Computed values

formula; symmetry; system; observed; functional; result
Ca2SrI4Br2; C2/m; temperature: 300; -; Boltzmann equation in PET-MAD, on a structure that the potential relaxed and DFT didn't; "MLIP-BTE ⟨κ_lat⟩ at 300 K 0.74 W/m·K; BTE-calculated κ_latt in the direction of easiest heat flow at 300 K (ML interatomic potential) 0.78 W/m·K; phonon thermal conductivity κph in the direction where it is lowest, from the Boltzmann equation with an ML potential at 300 K 0.70 W/m·K; lattice thermal conductivity anisotropy ratio κ_max/κ_min at 300 K (BTE, machine-learned potential) 1.11; κL,avg (300 K, isotopically pure, BTE, MLIP) 0.74 W/m·K; MLIP-predicted mean relative line width of the phonon modes at 300 K from the Peierls-Boltzmann equation 3.8 %"
BaCeAg2O4; C2/m; temperature: 300; -; Boltzmann equation in PET-OMat, on a structure that the potential relaxed and DFT didn't; "MLIP-BTE ⟨κ_lat⟩ at 300 K 4.18 W/m·K; κL,avg (300 K, isotopically pure, BTE, MLIP) 4.19 W/m·K; MLIP-predicted mean relative line width of the phonon modes at 300 K from the Peierls-Boltzmann equation 3.3 %; wave-like tunneling fraction of κL at 300 K from the Boltzmann transport equation with a machine learning potential 4 %; proportion of heat-carrying phonon scattering due to 4-phonon interactions at 300 K (Peierls-Boltzmann equation, machine-learning force field) 11 %; phonon mean free path at 50% cumulative lattice thermal conductivity at 300 K (BTE, machine-learning potential) 55.1 nm"
CoKO2; P6_3/mmc; temperature: 300; -; Boltzmann equation in PET-MAD, on a structure that the potential relaxed and DFT didn't; "MLIP-BTE ⟨κ_lat⟩ at 300 K 27.44 W/m·K; BTE-calculated κ_latt in the direction of easiest heat flow at 300 K (ML interatomic potential) 35.94 W/m·K; phonon thermal conductivity κph in the direction where it is lowest, from the Boltzmann equation with an ML potential at 300 K 10.43 W/m·K; lattice thermal conductivity anisotropy ratio κ_max/κ_min at 300 K (BTE, machine-learned potential) 3.45; κL,avg (300 K, isotopically pure, BTE, MLIP) 28.09 W/m·K; MLIP-predicted mean relative line width of the phonon modes at 300 K from the Peierls-Boltzmann equation 0.6 %"
NbS2Cl2; C2/m; temperature: 300; -; Boltzmann equation in PET-MAD, on a structure that the potential relaxed and DFT didn't; "MLIP-BTE ⟨κ_lat⟩ at 300 K 5.39 W/m·K; BTE-calculated κ_latt in the direction of easiest heat flow at 300 K (ML interatomic potential) 9.77 W/m·K; phonon thermal conductivity κph in the direction where it is lowest, from the Boltzmann equation with an ML potential at 300 K 0.24 W/m·K; lattice thermal conductivity anisotropy ratio κ_max/κ_min at 300 K (BTE, machine-learned potential) 41.36; κL,avg (300 K, isotopically pure, BTE, MLIP) 5.43 W/m·K; MLIP-predicted mean relative line width of the phonon modes at 300 K from the Peierls-Boltzmann equation 1.4 %"
Ca2CuBe2As3; P3m1; temperature: 300; -; Boltzmann equation in PET-MAD, on a structure that the potential relaxed and DFT didn't; "MLIP-BTE ⟨κ_lat⟩ at 300 K 7.22 W/m·K; BTE-calculated κ_latt in the direction of easiest heat flow at 300 K (ML interatomic potential) 9.07 W/m·K; phonon thermal conductivity κph in the direction where it is lowest, from the Boltzmann equation with an ML potential at 300 K 3.52 W/m·K; lattice thermal conductivity anisotropy ratio κ_max/κ_min at 300 K (BTE, machine-learned potential) 2.58; κL,avg (300 K, isotopically pure, BTE, MLIP) 7.30 W/m·K; MLIP-predicted mean relative line width of the phonon modes at 300 K from the Peierls-Boltzmann equation 1.2 %"
TaGaZn2N4; I-4; temperature: 300, grain: 20; -; Boltzmann equation in PET-OMAD (on a structure that the potential relaxed and DFT didn't); "MLIP-BTE ⟨κ_lat⟩ at 300 K 38.70 W/m·K; BTE-calculated κ_latt in the direction of easiest heat flow at 300 K (ML interatomic potential) 40.30 W/m·K; phonon thermal conductivity κph in the direction where it is lowest, from the Boltzmann equation with an ML potential at 300 K 37.9 W/m·K; lattice thermal conductivity anisotropy ratio κ_max/κ_min at 300 K (BTE, machine-learned potential) 1.06; κL,avg (300 K, isotopically pure, BTE, MLIP) 41.10 W/m·K; MLIP-predicted mean relative line width of the phonon modes at 300 K from the Peierls-Boltzmann equation 0.6 %"
HoLaO2Te; I4mm; temperature: 300; -; Boltzmann equation in PET-OMat, on a structure that the potential relaxed and DFT didn't; "MLIP-BTE ⟨κ_lat⟩ at 300 K 6.71 W/m·K; BTE-calculated κ_latt in the direction of easiest heat flow at 300 K (ML interatomic potential) 8.80 W/m·K; phonon thermal conductivity κph in the direction where it is lowest, from the Boltzmann equation with an ML potential at 300 K 2.53 W/m·K; lattice thermal conductivity anisotropy ratio κ_max/κ_min at 300 K (BTE, machine-learned potential) 3.48; κL,avg (300 K, isotopically pure, BTE, MLIP) 6.77 W/m·K; MLIP-predicted mean relative line width of the phonon modes at 300 K from the Peierls-Boltzmann equation 1.7 %"
cubic ZrOS; -; temperature: 300, grain: 20; -; Boltzmann equation in PET-MAD, on a structure that the potential relaxed and DFT didn't; "MLIP-BTE ⟨κ_lat⟩ at 300 K 8.27 W/m·K; BTE-calculated κ_latt in the direction of easiest heat flow at 300 K (ML interatomic potential) 8.27 W/m·K; phonon thermal conductivity κph in the direction where it is lowest, from the Boltzmann equation with an ML potential at 300 K 8.27 W/m·K; lattice thermal conductivity anisotropy ratio κ_max/κ_min at 300 K (BTE, machine-learned potential) 1.00; κL,avg (300 K, isotopically pure, BTE, MLIP) 8.45 W/m·K; MLIP-predicted mean relative line width of the phonon modes at 300 K from the Peierls-Boltzmann equation 0.8 %"
rutile HfO2; P42/mnm; temperature: 300; HfO2 (phase not stated): thermal conductivity = 1.7 W/(m K) (298 K, typical insulator ceramic, specific gravity 9.0); Boltzmann equation in PET-OMAD (on a structure that the potential relaxed and DFT didn't); MLIP-BTE ⟨κ_lat⟩ at 300 K 19.99 W/m·K
Al2SrAs2; R-3m; temperature: 300, grain: 50; -; Boltzmann equation in PET-MAD, on a structure that the potential relaxed and DFT didn't; "MLIP-BTE ⟨κ_lat⟩ at 300 K 12.26 W/m·K; BTE-calculated κ_latt in the direction of easiest heat flow at 300 K (ML interatomic potential) 13.64 W/m·K; phonon thermal conductivity κph in the direction where it is lowest, from the Boltzmann equation with an ML potential at 300 K 9.50 W/m·K; lattice thermal conductivity anisotropy ratio κ_max/κ_min at 300 K (BTE, machine-learned potential) 1.44; κL,avg (300 K, isotopically pure, BTE, MLIP) 12.31 W/m·K; MLIP-predicted mean relative line width of the phonon modes at 300 K from the Peierls-Boltzmann equation 0.8 %"
VLi3O4; P-43m; temperature: 300; -; Boltzmann equation in PET-MAD, on a structure that the potential relaxed and DFT didn't; "MLIP-BTE ⟨κ_lat⟩ at 300 K 21.72 W/m·K; BTE-calculated κ_latt in the direction of easiest heat flow at 300 K (ML interatomic potential) 21.72 W/m·K; phonon thermal conductivity κph in the direction where it is lowest, from the Boltzmann equation with an ML potential at 300 K 21.72 W/m·K; lattice thermal conductivity anisotropy ratio κ_max/κ_min at 300 K (BTE, machine-learned potential) 1.00; κL,avg (300 K, isotopically pure, BTE, MLIP) 22.02 W/m·K; MLIP-predicted mean relative line width of the phonon modes at 300 K from the Peierls-Boltzmann equation 1.1 %"
Lu2O2Te; I4/mmm; temperature: 300; -; Boltzmann equation in PET-MAD, on a structure that the potential relaxed and DFT didn't; "MLIP-BTE ⟨κ_lat⟩ at 300 K 10.46 W/m·K; BTE-calculated κ_latt in the direction of easiest heat flow at 300 K (ML interatomic potential) 13.82 W/m·K; phonon thermal conductivity κph in the direction where it is lowest, from the Boltzmann equation with an ML potential at 300 K 3.75 W/m·K; lattice thermal conductivity anisotropy ratio κ_max/κ_min at 300 K (BTE, machine-learned potential) 3.69; κL,avg (300 K, isotopically pure, BTE, MLIP) 10.61 W/m·K; MLIP-predicted mean relative line width of the phonon modes at 300 K from the Peierls-Boltzmann equation 1.1 %"
TaVFe4Al2; P4/mmm; temperature: 300; -; Boltzmann equation in PET-OMat (on a structure that the potential relaxed and DFT didn't); "MLIP-BTE ⟨κ_lat⟩ at 300 K 24.50 W/m·K; BTE-calculated κ_latt in the direction of easiest heat flow at 300 K (ML interatomic potential) 26.30 W/m·K; phonon thermal conductivity κph in the direction where it is lowest, from the Boltzmann equation with an ML potential at 300 K 20.8 W/m·K; lattice thermal conductivity anisotropy ratio κ_max/κ_min at 300 K (BTE, machine-learned potential) 1.26; κL,avg (300 K, isotopically pure, BTE, MLIP) 25.00 W/m·K; MLIP-predicted mean relative line width of the phonon modes at 300 K from the Peierls-Boltzmann equation 0.3 %"
PtBaCl6; R-3; temperature: 300; -; Boltzmann equation in PET-MAD, on a structure that the potential relaxed and DFT didn't; "MLIP-BTE ⟨κ_lat⟩ at 300 K 0.71 W/m·K; BTE-calculated κ_latt in the direction of easiest heat flow at 300 K (ML interatomic potential) 1.16 W/m·K; phonon thermal conductivity κph in the direction where it is lowest, from the Boltzmann equation with an ML potential at 300 K 0.49 W/m·K; lattice thermal conductivity anisotropy ratio κ_max/κ_min at 300 K (BTE, machine-learned potential) 2.36; κL,avg (300 K, isotopically pure, BTE, MLIP) 0.76 W/m·K; MLIP-predicted mean relative line width of the phonon modes at 300 K from the Peierls-Boltzmann equation 4.4 %"
YRb3Cl6; R-3; temperature: 300; -; Boltzmann equation in PET-MAD, on a structure that the potential relaxed and DFT didn't; "MLIP-BTE ⟨κ_lat⟩ at 300 K 0.48 W/m·K; BTE-calculated κ_latt in the direction of easiest heat flow at 300 K (ML interatomic potential) 0.51 W/m·K; phonon thermal conductivity κph in the direction where it is lowest, from the Boltzmann equation with an ML potential at 300 K 0.43 W/m·K; lattice thermal conductivity anisotropy ratio κ_max/κ_min at 300 K (BTE, machine-learned potential) 1.21; κL,avg (300 K, isotopically pure, BTE, MLIP) 0.49 W/m·K; MLIP-predicted mean relative line width of the phonon modes at 300 K from the Peierls-Boltzmann equation 7.2 %"
LuLaO3; Pnma; temperature: 300; -; Boltzmann equation in PET-OMat, on a structure that the potential relaxed and DFT didn't; "MLIP-BTE ⟨κ_lat⟩ at 300 K 2.95 W/m·K; BTE-calculated κ_latt in the direction of easiest heat flow at 300 K (ML interatomic potential) 3.29 W/m·K; phonon thermal conductivity κph in the direction where it is lowest, from the Boltzmann equation with an ML potential at 300 K 2.53 W/m·K; lattice thermal conductivity anisotropy ratio κ_max/κ_min at 300 K (BTE, machine-learned potential) 1.30; κL,avg (300 K, isotopically pure, BTE, MLIP) 2.95 W/m·K; MLIP-predicted mean relative line width of the phonon modes at 300 K from the Peierls-Boltzmann equation 4.1 %"
CuCsTeO3; C2/m; temperature: 300; -; Boltzmann equation in PET-MAD, on a structure that the potential relaxed and DFT didn't; "MLIP-BTE ⟨κ_lat⟩ at 300 K 0.50 W/m·K; BTE-calculated κ_latt in the direction of easiest heat flow at 300 K (ML interatomic potential) 0.69 W/m·K; phonon thermal conductivity κph in the direction where it is lowest, from the Boltzmann equation with an ML potential at 300 K 0.40 W/m·K; lattice thermal conductivity anisotropy ratio κ_max/κ_min at 300 K (BTE, machine-learned potential) 1.71; κL,avg (300 K, isotopically pure, BTE, MLIP) 0.51 W/m·K; MLIP-predicted mean relative line width of the phonon modes at 300 K from the Peierls-Boltzmann equation 6.7 %"
RhAlB2O6; R-3; temperature: 300; -; Boltzmann equation in PET-MAD, on a structure that the potential relaxed and DFT didn't; "MLIP-BTE ⟨κ_lat⟩ at 300 K 40.16 W/m·K; BTE-calculated κ_latt in the direction of easiest heat flow at 300 K (ML interatomic potential) 44.30 W/m·K; phonon thermal conductivity κph in the direction where it is lowest, from the Boltzmann equation with an ML potential at 300 K 31.89 W/m·K; lattice thermal conductivity anisotropy ratio κ_max/κ_min at 300 K (BTE, machine-learned potential) 1.39; κL,avg (300 K, isotopically pure, BTE, MLIP) 40.46 W/m·K; MLIP-predicted mean relative line width of the phonon modes at 300 K from the Peierls-Boltzmann equation 0.6 %"
SrGeTeO6; P312; temperature: 300; -; Boltzmann equation in PET-MAD (on a structure that the potential relaxed and DFT didn't); "MLIP-BTE ⟨κ_lat⟩ at 300 K 9.40 W/m·K; BTE-calculated κ_latt in the direction of easiest heat flow at 300 K (ML interatomic potential) 11.30 W/m·K; phonon thermal conductivity κph in the direction where it is lowest, from the Boltzmann equation with an ML potential at 300 K 5.80 W/m·K; lattice thermal conductivity anisotropy ratio κ_max/κ_min at 300 K (BTE, machine-learned potential) 1.95; κL,avg (300 K, isotopically pure, BTE, MLIP) 9.60 W/m·K; MLIP-predicted mean relative line width of the phonon modes at 300 K from the Peierls-Boltzmann equation 1.1 %"
Ru2Fe4Ti3Si3; I4/mmm; temperature: 300; -; Boltzmann equation in PET-OMat, on a structure that the potential relaxed and DFT didn't; "MLIP-BTE ⟨κ_lat⟩ at 300 K 26.34 W/m·K; BTE-calculated κ_latt in the direction of easiest heat flow at 300 K (ML interatomic potential) 29.51 W/m·K; phonon thermal conductivity κph in the direction where it is lowest, from the Boltzmann equation with an ML potential at 300 K 20.01 W/m·K; lattice thermal conductivity anisotropy ratio κ_max/κ_min at 300 K (BTE, machine-learned potential) 1.47; κL,avg (300 K, isotopically pure, BTE, MLIP) 29.79 W/m·K; MLIP-predicted mean relative line width of the phonon modes at 300 K from the Peierls-Boltzmann equation 0.3 %"
Ti2WS8; Pm; temperature: 300; -; Boltzmann equation in PET-MAD, on a structure that the potential relaxed and DFT didn't; "MLIP-BTE ⟨κ_lat⟩ at 300 K 8.21 W/m·K; κL,avg (300 K, isotopically pure, BTE, MLIP) 8.90 W/m·K; MLIP-predicted mean relative line width of the phonon modes at 300 K from the Peierls-Boltzmann equation 5.9 %; wave-like tunneling fraction of κL at 300 K from the Boltzmann transport equation with a machine learning potential 2 %; proportion of heat-carrying phonon scattering due to 4-phonon interactions at 300 K (Peierls-Boltzmann equation, machine-learning force field) 12 %; phonon mean free path at 50% cumulative lattice thermal conductivity at 300 K (BTE, machine-learning potential) 77.3 nm"
GaLiF3; P-1; temperature: 300; -; Boltzmann equation in PET-MAD, on a structure that the potential relaxed and DFT didn't; "MLIP-BTE ⟨κ_lat⟩ at 300 K 1.91 W/m·K; BTE-calculated κ_latt in the direction of easiest heat flow at 300 K (ML interatomic potential) 2.10 W/m·K; phonon thermal conductivity κph in the direction where it is lowest, from the Boltzmann equation with an ML potential at 300 K 1.62 W/m·K; lattice thermal conductivity anisotropy ratio κ_max/κ_min at 300 K (BTE, machine-learned potential) 1.30; κL,avg (300 K, isotopically pure, BTE, MLIP) 1.91 W/m·K; MLIP-predicted mean relative line width of the phonon modes at 300 K from the Peierls-Boltzmann equation 7.4 %"
PbCaNa2O4; P2/m; temperature: 300; -; Boltzmann equation in PET-MAD (on a structure that the potential relaxed and DFT didn't); "MLIP-BTE ⟨κ_lat⟩ at 300 K 4.20 W/m·K; BTE-calculated κ_latt in the direction of easiest heat flow at 300 K (ML interatomic potential) 5.80 W/m·K; phonon thermal conductivity κph in the direction where it is lowest, from the Boltzmann equation with an ML potential at 300 K 2.60 W/m·K; lattice thermal conductivity anisotropy ratio κ_max/κ_min at 300 K (BTE, machine-learned potential) 2.25; κL,avg (300 K, isotopically pure, BTE, MLIP) 4.20 W/m·K; MLIP-predicted mean relative line width of the phonon modes at 300 K from the Peierls-Boltzmann equation 3.8 %"
LuSmS2F2; R-3m; temperature: 300; -; Boltzmann equation in PET-OMat, on a structure that the potential relaxed and DFT didn't; "MLIP-BTE ⟨κ_lat⟩ at 300 K 5.79 W/m·K; BTE-calculated κ_latt in the direction of easiest heat flow at 300 K (ML interatomic potential) 6.37 W/m·K; phonon thermal conductivity κph in the direction where it is lowest, from the Boltzmann equation with an ML potential at 300 K 4.64 W/m·K; lattice thermal conductivity anisotropy ratio κ_max/κ_min at 300 K (BTE, machine-learned potential) 1.37; κL,avg (300 K, isotopically pure, BTE, MLIP) 5.82 W/m·K; MLIP-predicted mean relative line width of the phonon modes at 300 K from the Peierls-Boltzmann equation 3.0 %"
GaLaGeI; P-3m1; temperature: 300; -; Boltzmann equation in PET-MAD, on a structure that the potential relaxed and DFT didn't; "MLIP-BTE ⟨κ_lat⟩ at 300 K 3.48 W/m·K; BTE-calculated κ_latt in the direction of easiest heat flow at 300 K (ML interatomic potential) 5.14 W/m·K; phonon thermal conductivity κph in the direction where it is lowest, from the Boltzmann equation with an ML potential at 300 K 0.16 W/m·K; lattice thermal conductivity anisotropy ratio κ_max/κ_min at 300 K (BTE, machine-learned potential) 31.42; κL,avg (300 K, isotopically pure, BTE, MLIP) 3.50 W/m·K; MLIP-predicted mean relative line width of the phonon modes at 300 K from the Peierls-Boltzmann equation 1.3 %"
YbCd2P2; P-3m1; temperature: 300; -; Boltzmann equation in PET-OMat, on a structure that the potential relaxed and DFT didn't; "MLIP-BTE ⟨κ_lat⟩ at 300 K 2.13 W/m·K; BTE-calculated κ_latt in the direction of easiest heat flow at 300 K (ML interatomic potential) 2.52 W/m·K; phonon thermal conductivity κph in the direction where it is lowest, from the Boltzmann equation with an ML potential at 300 K 1.94 W/m·K; lattice thermal conductivity anisotropy ratio κ_max/κ_min at 300 K (BTE, machine-learned potential) 1.30; κL,avg (300 K, isotopically pure, BTE, MLIP) 2.16 W/m·K; MLIP-predicted mean relative line width of the phonon modes at 300 K from the Peierls-Boltzmann equation 2.9 %"
NaAgSnO3; C2/m; temperature: 300; -; Boltzmann equation in PET-MAD, on a structure that the potential relaxed and DFT didn't; "MLIP-BTE ⟨κ_lat⟩ at 300 K 2.19 W/m·K; BTE-calculated κ_latt in the direction of easiest heat flow at 300 K (ML interatomic potential) 2.95 W/m·K; phonon thermal conductivity κph in the direction where it is lowest, from the Boltzmann equation with an ML potential at 300 K 1.65 W/m·K; lattice thermal conductivity anisotropy ratio κ_max/κ_min at 300 K (BTE, machine-learned potential) 1.79; κL,avg (300 K, isotopically pure, BTE, MLIP) 2.20 W/m·K; MLIP-predicted mean relative line width of the phonon modes at 300 K from the Peierls-Boltzmann equation 4.2 %"
LaPO4; I41/amd; temperature: 300; LaPO4 (P21/c): thermal conductivity = 3.61 W/(m K) (polycrystal, 298 K, from thermal diffusivity); Boltzmann equation in PET-OMat, on a structure that the potential relaxed and DFT didn't; "MLIP-BTE ⟨κ_lat⟩ at 300 K 8.32 W/m·K; BTE-calculated κ_latt in the direction of easiest heat flow at 300 K (ML interatomic potential) 12.32 W/m·K; phonon thermal conductivity κph in the direction where it is lowest, from the Boltzmann equation with an ML potential at 300 K 6.32 W/m·K; lattice thermal conductivity anisotropy ratio κ_max/κ_min at 300 K (BTE, machine-learned potential) 1.95; κL,avg (300 K, isotopically pure, BTE, MLIP) 8.35 W/m·K; MLIP-predicted mean relative line width of the phonon modes at 300 K from the Peierls-Boltzmann equation 1.2 %"
Ra3SnS; Pnma; temperature: 300; -; Boltzmann equation in PET-MAD, on a structure that the potential relaxed and DFT didn't; "MLIP-BTE ⟨κ_lat⟩ at 300 K 0.45 W/m·K; BTE-calculated κ_latt in the direction of easiest heat flow at 300 K (ML interatomic potential) 0.58 W/m·K; phonon thermal conductivity κph in the direction where it is lowest, from the Boltzmann equation with an ML potential at 300 K 0.37 W/m·K; lattice thermal conductivity anisotropy ratio κ_max/κ_min at 300 K (BTE, machine-learned potential) 1.58; κL,avg (300 K, isotopically pure, BTE, MLIP) 0.45 W/m·K; MLIP-predicted mean relative line width of the phonon modes at 300 K from the Peierls-Boltzmann equation 6.3 %"
AcBO3; P2_1/m; temperature: 300; -; Boltzmann equation in PET-MAD, on a structure that the potential relaxed and DFT didn't; "MLIP-BTE ⟨κ_lat⟩ at 300 K 2.48 W/m·K; BTE-calculated κ_latt in the direction of easiest heat flow at 300 K (ML interatomic potential) 3.22 W/m·K; phonon thermal conductivity κph in the direction where it is lowest, from the Boltzmann equation with an ML potential at 300 K 1.82 W/m·K; lattice thermal conductivity anisotropy ratio κ_max/κ_min at 300 K (BTE, machine-learned potential) 1.77; κL,avg (300 K, isotopically pure, BTE, MLIP) 2.49 W/m·K; MLIP-predicted mean relative line width of the phonon modes at 300 K from the Peierls-Boltzmann equation 4.3 %"
ULi2O4; C2/m; temperature: 300; -; Boltzmann equation in PET-OMat, on a structure that the potential relaxed and DFT didn't; "MLIP-BTE ⟨κ_lat⟩ at 300 K 8.67 W/m·K; BTE-calculated κ_latt in the direction of easiest heat flow at 300 K (ML interatomic potential) 16.98 W/m·K; phonon thermal conductivity κph in the direction where it is lowest, from the Boltzmann equation with an ML potential at 300 K 3.19 W/m·K; lattice thermal conductivity anisotropy ratio κ_max/κ_min at 300 K (BTE, machine-learned potential) 5.32; κL,avg (300 K, isotopically pure, BTE, MLIP) 8.70 W/m·K; MLIP-predicted mean relative line width of the phonon modes at 300 K from the Peierls-Boltzmann equation 2.2 %"
LiCuO2; C2/m; temperature: 300; -; Boltzmann equation in PET-OMAD (on a structure that the potential relaxed and DFT didn't); "MLIP-BTE ⟨κ_lat⟩ at 300 K 13.00 W/m·K; BTE-calculated κ_latt in the direction of easiest heat flow at 300 K (ML interatomic potential) 28.10 W/m·K; phonon thermal conductivity κph in the direction where it is lowest, from the Boltzmann equation with an ML potential at 300 K 4.80 W/m·K; lattice thermal conductivity anisotropy ratio κ_max/κ_min at 300 K (BTE, machine-learned potential) 5.82; κL,avg (300 K, isotopically pure, BTE, MLIP) 13.20 W/m·K; MLIP-predicted mean relative line width of the phonon modes at 300 K from the Peierls-Boltzmann equation 4.1 %"